Crystal & Space group & Theory & Remark & Magnetic moment [μ_B/atom] & experiment \\
\hline
Fe$_4$O$_5$ & #63 & optB88-vdW & in its own antiferromagnetic order & 0.00 & - \\
rock salt nickel oxide & - & revTPSS & in its own antiferromagnetic order & 0.00 & - \\
ScOs$_2$ & #194 & vdW-DF2 & - & 0.00 & - \\
GdNi & #63 & rev-vdW-DF2 & in its own antiferromagnetic order & 0.00 & saturation moment per atom = 3.6 μB (orthorhombic CrB type, earlier magnetization measurement) \\